Computed values

HSE06 gives SbNbO₄ (Cmc2₁) a calculated bandgap energy of 3.32 eV. Experimentally, SbNbO4 (Pna21) has a band gap of 3.12 eV (powder).

r2SCAN predicts that W2Nb (Cmmm) has an atomic volume of 16.5 Å³ per atom.

HSE06 gives Nb₃W (Fm3̄m) a B0 of 213 GPa.

rev-vdW-DF2 gives berndtite (tin(IV) sulfide) (P3̄m1) (-3% (0001) biaxial strain) a lowest Γ-point phonon frequency excluding acoustic modes (imaginary reported as negative) of 201.6 cm-1, a lattice thermal conductivity (κxx + κyy + κzz)/3 at 300 K of 13.00 W/m-K, a 300 K lattice thermal conductivity (LTC) transverse to the c axis of 18.44 W/m-K, a phonon thermal conductivity along the c-axis at 300 K of 2.122 W/m-K and a κl,avg (300 K, no isotope scattering) of 13.40 W/m-K. As measured, SnS2 (P-3m1) has a thermal conductivity of 3.45 W/(m K) (nanostructure, 16 nm, in the basal plane, 295 K, microfabricated thermoelectric measurement platform).

PBEsol gives HfNbNi (Ima2) (remark: without LO-TO splitting) a highest Γ-point phonon frequency of 290 cm-1.

r2SCAN predicts that Rb₂SnTeO₆ (R3) (remark: without LO-TO splitting) has a highest Γ-point phonon frequency of 668 cm-1.

MACE-MPA-0 (machine-learned potential) gives Ta₂Mo₃IrAl₂ (P4mm) an elastic stiffness constant C44 of 57.72 GPa, a Poisson's ratio (Voigt–Reuss–Hill average) of 0.363, an isotropic aggregate VP of 4.824 km s⁻¹, a polycrystalline shear wave velocity of 2.235 km s⁻¹ and a Debye temperature derived from elastic moduli of 299.7 K.

r2SCAN+SOC gives YPdZnGa₂ (I4̄m2) a density of states within about 0.2 eV of the Fermi energy of 0.493 states/eV per atom.

PBEsol+D3(BJ) gives Sn₃S₄Se₂ (C2/m) (remark: doubtful) a direction-averaged hole mass mh (harmonic mean) of 0.482 m_0.

r2SCAN-L predicts that PtNi2 (Cmcm) has a density of states within about 0.2 eV of the Fermi energy of 1.288 states/eV per atom, a spin polarization near the Fermi level of -76.58 % and a largest local magnetic moment (spin contribution) of 0.781 μ_B.

MS2 predicts that LaMg2Zn2 (I4/mmm) has a density of states within about 0.2 eV of the Fermi energy of 0.851 states/eV per atom.

PBEsol predicts that Cu₂ZnIn₂Se₃S₂ (Cm) has an enthalpy of formation of -0.50 eV atom⁻¹.

PBEsol predicts that PdAl₂ (Fm3̄m) (under +2.25% shear between [110] and [001]) (remark: without LO-TO splitting) has a highest Γ-point phonon frequency of 284 cm-1.

PBEsol gives ordered In₀.₇₅Al₀.₂₅P₀.₇₅Sb₀.₂₅ (R3m) (under +2.25% shear between [0001] and [112̄0]) a calculated bandgap energy of 0.00 eV.

HSE06 gives RaBaSe2 (R-3m) (on the lattice of RaSrSe2) a calculated bandgap energy of 2.79 eV.

PET-OMAD-S (machine-learned potential) gives Y₅Mg (P6̄m2) a lowest Γ-point phonon frequency excluding acoustic modes (imaginary reported as negative) of 37.86 cm-1.

HSE06 predicts that CoBiS (Pmn2₁) ((010) biaxial strain, ε∥ = +2.25%, ε⊥ = 0) has a lowest Γ-point phonon frequency excluding acoustic modes (imaginary reported as negative) of 86.13 cm-1.

PBEsol predicts that Cu2SiS3 (Cmc21) (-2% biaxial strain in the (001) plane) has a lowest Γ-point phonon frequency excluding acoustic modes (imaginary reported as negative) of 70.26 cm-1.

HSE06 predicts that γ-TiCu (P4/nmm) (-3% (110) biaxial strain) has an atomic volume of 13.6 Å³ per atom. As measured, unstrained TiCu (P4/nmm) has a volume of 14.22 Å³/atom (diffraction).

PBEsol predicts that B20 nickel monosilicide (P2₁3) (-2.4% [111] uniaxial strain) (remark: without LO-TO splitting) has a highest Γ-point phonon frequency of 396 cm-1. In the lab, NiSi (Pnma) shows a highest zone-centre phonon of 398 cm⁻¹ (film, Raman scattering at room temperature).

optB88-vdW gives MoRh (P4/mmm) a density of states within about 0.2 eV of the Fermi energy of 0.554 states/eV per atom and a mean Fermi velocity ⟨vF⟩ of 6.960 10⁵ m/s.

r2SCAN+D3(BJ)-ATM predicts that Sr₃CaS₃O (Amm2) has an orientationally averaged electronic relative permittivity εr,∞ of 4.203 and an isotropically averaged refractive index n(λ → ∞) of 2.050.

HSE03 gives NbO (niobium monoxide) (Pm3̄m) (P = 10 GPa) a calculated bandgap energy of 0.00 eV. Experimentally, NbO (NaCl type, Pm-3m) at ambient pressure has a band gap of 0 eV (a metal, no gap).

PBEsol gives Sc3NbO (Pm-3m) a calculated bandgap energy of 0.00 eV.